compound	space group	case	lab value	method	remark	volume [Å³/atom]
C7H6N4Te3	P-1	-	-	PET-MAD-S 1.6+D3(BJ) (machine-learned potential)	-	14.9
NbCr3Al2C2	P3m1	-2% biaxial strain in the (0001) plane	-	GGA-PBEsol	-	11.4
In3GaP4	I-42m	-	-	GGA-PBEsol	-	24.0
GeBiTe3	R-3	-	-	r2SCAN+D3(BJ)	-	33.9
SnCd3STe3	P3m1	-1.6% equibiaxial strain in (11-20)	-	SevenNet-0 (machine-learned potential)	-	34.8
TlCuSe	P63/mmc	-	-	MS2	-	22.9
CrCo	P4/mmm	-	-	mBEEF	-	10.3
Ba2CoAuN2	Pmmm	-	-	PET-OMat-S (machine-learned potential)	-	20.6
Ti2TaSn	P42/mmc	+1% equibiaxial strain in (001)	-	HSE06 hybrid DFT	-	18.2
Ag2Te2Se	C2/m	-3% equibiaxial strain in (001)	-	GGA-PBEsol	-	24.5
Sr2Te3	P-1	-	-	optB88-vdW	-	37.8
C6Br6	P21/c	-1.5% equibiaxial strain in (100)	-	CHGNet 0.3.0+D3(BJ) (machine-learned potential)	doubtful: it relaxed to a cell whose proportions differ from the given one's by over 8%	20.0
BeTe	F-43m	+0.8% equibiaxial strain in (111)	-	CHGNet 0.3.0+D3(BJ) (machine-learned potential)	-	21.8
Sn4SSe3	C2/m	-	-	r2SCAN meta-GGA	-	26.6
SbS	C2/m	-	-	rVV10	-	27.6
BaSb3	P21/c	-	-	PET-MAD-S 1.6 (machine-learned potential)	-	36.9
PNO2F6	C2/m	-	-	rev-vdW-DF2	-	11.8
SrNiTeO6	P312	-	-	MS1	-	13.5
SrTa2O6	P4/mmm	-1% equibiaxial strain in (001)	unstrained SrTa2O6 (Pnma): volume = 13.12 Å³/atom (diffraction)	PET-OMAD-S (machine-learned potential)	-	13.4
ZnSnAs2	Ama2	-	ZnSnAs2 (I-42d): volume = 25.04 Å³/atom (diffraction)	r2SCAN meta-GGA	-	25.3
Sr3Al3Si2SbO14	P321	-1.5% equibiaxial strain in (0001)	-	HSE06 hybrid DFT	-	12.5
Co5Al6	Immm	-0.8% uniaxial strain parallel to [100]	-	PET-OMat-S (machine-learned potential)	-	12.4
ScFe2Ga4	I4/mmm	under an applied pressure of 6 GPa	-	MACE-MPA-0 (machine-learned potential)	-	14.0
Ba2Cu2AsSbF2	P4mm	-	-	PET-MAD-S 1.6 (machine-learned potential)	-	21.8
PdPt4	C2/m	-0.5% uniaxial strain parallel to [010]	-	SevenNet-l3i5 (machine-learned potential)	-	15.6
Ti3Mo2C2N3	R3m	under an applied pressure of 16 GPa	-	r2SCAN meta-GGA	-	9.5
stannite-type Cu2ZnSiS4	-	+1.6% equibiaxial strain in (110)	unstrained Cu2ZnSiS4 (Pmn21): volume = 18.26 Å³/atom (296 K, diffraction)	HSE06 hybrid DFT	doubtful: the cell isn't fully relaxed	18.6
Zn6SSe4Te	P3m1	-	-	GGA-PBEsol	-	22.8
Cs4Au2AsP	Amm2	-0.8% uniaxial strain along [100]	-	r2SCAN meta-GGA	-	36.1
BaCr2GaO8	P-3	nonmagnetic calculation	-	GGA-PBEsol	-	13.9
Mg2STe	P1	-	-	GGA-PBEsol	-	27.4
IrN2	Pnnm	-	-	MACE-MPA-0 (machine-learned potential)	-	9.3